Simulation summary

CuCdAlTe3 [Cm] was studied in DFT (r2SCAN), where its theoretical smallest direct gap equals 0.952 eV.
Within hybrid DFT (HSE06), InGa5B2P8 [R3m] is found to have a theoretical smallest direct gap of 0.809 eV.
Within DFT (r2SCAN), Cs2Rb2Cu2PAs [Pm] is found to have a theoretical smallest direct gap of 1.145 eV.
scheelite-type CaMoO4 [I41/a] was studied in hybrid DFT (HSE06), where its theoretical smallest direct gap equals 4.676 eV. Experimentally, it has a band gap of 3.87 eV (powder, optical band gap).
Within r2SCAN+rVV10, C6H12N2S4 [P-1] is found to have a theoretical smallest direct gap of 0.811 eV.
Al3BAs4 [Cm] was studied in r2SCANh, where its theoretical smallest direct gap equals 1.696 eV.
CaNiO2 [P4/mmm] was studied in hybrid DFT (HSE06) (remark: doubtful), where its theoretical smallest direct gap equals 2.538 eV and its largest spin moment on one atom equals 0.001 μB.
Within PBEsol0, Tl4F3Br [Pmmm] is found to have a theoretical smallest direct gap of 3.189 eV.
Within DFT-LDA, C4H5F3O3 [P-1] (at 4.5 GPa) is found to have a theoretical smallest direct gap of 4.764 eV.
Within HSE06+D3, GeClF3 [Cmc21] (at 4 GPa) is found to have a theoretical smallest direct gap of 6.214 eV.
Within HSE06+D3, C4H6O2 [Fdd2] (at 8 GPa) is found to have a theoretical smallest direct gap of 6.154 eV.
Within mBEEF, C12H16CdN2O8 [C2/m] (at 6 GPa) is found to have a theoretical smallest direct gap of 3.518 eV.
Y2TaN3O [Immm] (with the lattice vectors of La2TaN3O) was studied in DFT (PBEsol), where its theoretical smallest direct gap equals 0.380 eV.
anatase (titania) was studied in hybrid DFT (HSE06), where its theoretical smallest direct gap equals 4.051 eV and its median energy of the optical transitions equals 8.053 eV. In the lab, it shows a smallest direct gap of 3.5 eV (anatase).
Within hybrid DFT (HSE06), BaNiO3 (barium nickelate) [P6_3mc] is found to have a theoretical smallest direct gap of 3.213 eV.
AuCuBi2O2S2 [P-4m2] was studied in PBEsol+D3(BJ), where its theoretical smallest direct gap equals 0.445 eV.